crystal	space group	system	experiment	method	remark	result
Ca$_{2}$MgNP	#123	-	-	revPBE0	-	theoretical direct band gap 1.037 eV
ordered GaP$_{0.4}$As$_{0.6}$	#119	-	GaP0.4As0.6 (alloy, F-43m): band gap 1.91 eV (300 K)	PBE0	-	theoretical direct band gap 2.400 eV
SnSiGe2	Pmm2	-	-	DFT-HSE06	doubtful: the gap is so narrow that the bands may be crossed or inverted	theoretical direct band gap 0.458 eV
GeBi$_{4}$Te$_{7}$	#164	-0.8% uniaxial strain along [11-20]	unstrained GeBi4Te7 (P-3m1): band gap 0.21 eV (electrical resistivity)	DFT-HSE06	-	theoretical direct band gap 0.965 eV
MgPb$_{5}$SSe$_{5}$	#10	+3% biaxial strain in the (001) plane	-	DFT-HSE06	-	theoretical direct band gap 0.855 eV; ΔE vs. the undeformed cell 10.98 meV/atom; mean in-plane stress (negative in compression) 2.061 GPa
titanium trisulfide	#63	-	TiS3 (P21/m): band gap 1.3 eV	HSE06+D3(BJ)	-	theoretical direct band gap 1.071 eV
Ta2S5	C2/c	-	-	r2SCAN+D3(BJ)	-	theoretical direct band gap 0.686 eV
Ga$_{2}$B$_{3}$P$_{5}$	#44	-	-	DFT-HSE06	-	theoretical direct band gap 0.906 eV
LiZn2AlSe4	I-42m	-	-	DFT-HSE06	-	theoretical direct band gap 3.052 eV
Rb$_{2}$InSbTe$_{4}$	#10	-	-	DSH	-	theoretical direct band gap 1.633 eV
KScPo2	P63/mmc	-	-	DFT-r2SCAN	-	theoretical direct band gap 1.391 eV
CsLi2RhCl6	R-3	at 6 GPa	-	DFT-HSE06	-	theoretical direct band gap 3.859 eV
Cs$_{2}$RbTlPd$_{2}$S$_{4}$	#8	+1.12% shear strain between [001] and [010]	-	DFT-r2SCAN	-	theoretical direct band gap 1.549 eV
tetragonal PbTiO3	P4mm	+1% biaxial strain in the (100) plane	-	DFT-HSE06	-	theoretical direct band gap 3.914 eV
K$_{3}$AuSeS	#161	-	-	DFT-HSE06	-	theoretical direct band gap 3.376 eV
Tl$_{3}$TaS$_{4}$	#217	-	band gap 2.6 eV	DFT-HSE06	-	theoretical direct band gap 3.424 eV
GaAl3BAs5	R3m	-1.5% biaxial strain in the (0001) plane	-	DFT-r2SCAN	-	theoretical direct band gap 0.636 eV
Mg$_{2}$ZnO$_{3}$	#156	at 3 GPa	-	vdW-DF2	-	theoretical direct band gap 2.028 eV
InGeSbSe4	R3m	+4.5% shear strain between [11-20] and [0001]	-	DFT-HSE06	-	theoretical direct band gap 0.264 eV
antifluorite Rb2S	Fm-3m	-	-	TPSS	-	theoretical direct band gap 2.788 eV
gallium monoxide	#44	+1% uniaxial strain along [010]	-	revPBE0	-	theoretical direct band gap 3.563 eV
BaSrCaMoO$_{6}$	#216	-	-	DFT-HSE06	-	theoretical direct band gap 3.574 eV
KNa2ZnH5	Immm	-0.5% biaxial strain in the (001) plane	-	B3PW91	-	theoretical direct band gap 3.389 eV
ordered AlP$_{0.2}$As$_{0.8}$	#119	-	-	DFT-HSE06	-	theoretical direct band gap 2.296 eV